First-principles data

[rVV10] Br₂Cr in C2/m, #12, at 3 GPa (remark: not the ground state): cell length a = 6.906 angstrom, lattice constant b = 3.627 angstrom, lattice constant c = 5.849 angstrom, theoretical density = 4.814 g cm⁻³, average nearest-neighbor distance ⟨dNN⟩ = 2.541 angstrom [experimental value: Br2Cr (monoclinic ribbon-chain layered, distorted CdI2-type, C2/m): a = 7.099 Å (single crystal, 100 K, single-crystal XRD, on the paper's own axes); Br2Cr (monoclinic, C2/m) at ambient pressure: density = 4.36 g/cm³]
[PBE+U] CsF₆KNi₂ in P4/mmm, #123: cell length a = 5.882 angstrom, lattice constant c = 4.130 angstrom